First-principles data

According to DFT (PBEsol), PdPt3Ge2Si2 (Pm) has a mean interatomic distance between platinum and its 10 nearest neighbouring atoms of 2.700 Å and a mean interatomic distance between palladium and its 10 nearest neighbouring atoms of 2.699 Å.
According to PW91, the (100) face of ordered PdGe0.5Si0.5 (P21) (14.8 Å film) has a calculated bandgap of 0.00 eV.
At the DFT (PBEsol) level, a neutral O vacancy (next to 2 Ga and 2 In) in InGaO3 (R32) (40-atom cell) shows a calculated largest energy gap near the Fermi level of 1.414 eV and a calculated gap between the highest occupied and lowest unoccupied levels of 1.414 eV. As measured, undoped InGaO3 (β-Ga2O3 type, C2/m) has a band gap of 3.3 eV (approximate).
According to MACE-MPA-0 (machine-learned potential), the (001) face of Ruddlesden-Popper Ba2SnO4 (6.6 Å film) has a γ_surf of 0.52 J/m^2.
At the optB88-vdW level, an isolated sheet of 1T-HfS2 (P-3m1) (4 layers) shows an electron affinity (EA) of 5.43 eV.
According to MACE-MPA-0 (machine-learned potential), zincblende InN has a volume of 16.2 Å³ per atom. When InN (P63mc) is measured, the volume is 15.39 Å³/atom (diffraction).
At the PBE+D4 level, an isolated sheet of BiSbSeTe2 (C2/m) (2 layers) shows a cleavage energy of 0.44 J/m^2.
At the DFT (PBEsol) level, the (110) face of BaMnAu2 (P4/mmm) (7.3 Å film) shows a workfunction of 2.65 eV.